crystal	symmetry	case	functional	result	observed
TiRhSi	Pnma	-	r2SCAN meta-GGA	volume 14.3 Å³ per atom	-
BeGeN2	I-42d	O on N's site	the study of a defect (r2SCAN, against HSE06's band edges, with one trapped carrier's self-interaction removed)	ΔEf of the defect at midgap under optimal growth conditions for its formation 1.68 eV	-
CsTaMoSe2S2	Pmm2	-	HSE06 hybrid DFT	theoretical E_gap 1.33 eV	-
AsS7	P1	-	r2SCAN+rVV10	bulk modulus K 11 GPa	-
TiTa3S6	Cmcm	-	r2SCAN+rVV10	bulk modulus K 99 GPa	-
AcMgNi4	F-43m	H interstitial defect (H_i)	r2SCAN meta-GGA	Eb of one added H atom 0.56 eV; volume change on inserting one H atom 4.3 Å^3; M_tot(host cell + one H atom) − M_tot(host cell) -0.70 μ_B	-
Hf15Pb6C10	C2/m	-	r2SCAN meta-GGA	density ρ 12.92 g/cc; energy relative to the most stable decomposition products 14 meV per atom; E_coh 6.91 eV per atom; total density of states (TDOS) at EF 0.28 per eV per atom	-
silica sodalite (SiO2)	Im-3m	-	r2SCAN meta-GGA	volume 19.8 Å³ per atom	SiO2 (P3221): volume 13.03 Å³/atom (diffraction)
VRu4Ge3	Im-3m	(110) surface, slab: large	r2SCAN meta-GGA	energy of carbon adsorption with the regularized-restored SCAN (r²SCAN) functional 2.10 eV; energy of oxygen adsorption with the regularized-restored SCAN (r²SCAN) functional -1.23 eV; E_ads(C) − E_ads(O) (r2SCAN) 3.33 eV	-
LaGd5Al6O18	P21/m	-	r2SCAN meta-GGA	theoretical E_gap 4.58 eV	-
Ga2GeS2	P-3m1	-	r2SCAN+D4	bulk modulus K 37 GPa	-
Zn3MoN4 (100) surface	P-43m	slab: large	the study of adsorption in HSE06 (starting from r2SCAN's structures)	HSE06 adsorption energy of H -0.61 eV	-
Ti2Ir3Al	C2/m	(100) surface	r2SCAN meta-GGA	γ_surf 2.34 J m⁻²	-
Pt2FeGa (112) surface	I4/mmm	-	r2SCAN meta-GGA	energy of oxygen adsorption with the regularized-restored SCAN (r²SCAN) functional 0.20 eV	-
Ba2CrS4	P21/m	-	r2SCAN meta-GGA	E_f -1.77 eV per atom	-
CaAg2SiS4	I222	-	r2SCAN+rVV10	volume 20.8 Å³ per atom	-
TlGaCl6	P-1	-	r2SCAN+rVV10	bulk modulus K 19 GPa	-
Sr3Sn4Se	I4/mcm	-	r2SCAN+rVV10	net spin moment 0.00 μB per atom	-
Cd3(BO3)N	R3m	-	HSE06 hybrid DFT	theoretical smallest valence-to-conduction band separation at the same k-point 2.70 eV	-
B2 MgAu (111) surface	-	-	r2SCAN meta-GGA	γ_surf 1.06 J m⁻²	-
CaSn2O5	Cmcm	-	HSE06 hybrid DFT	E_f -1.99 eV per atom	-
Ba8O(O2)7	I4mm	-	r2SCAN meta-GGA	net spin moment 0.00 μB per atom	-
Mg2SnSiN4	Pc	-	r2SCAN meta-GGA	density ρ 4.29 g/cc; energy relative to the most stable decomposition products 16 meV per atom; E_coh 4.72 eV per atom	-
Na2Sr3(O2)4	C2/m	-	HSE06 hybrid DFT	theoretical smallest valence-to-conduction band separation at the same k-point 4.78 eV; bandgap calculated with spin–orbit coupling (SOC) 4.56 eV; density ρ 4.05 g/cc; energy relative to the most stable decomposition products 27 meV per atom	-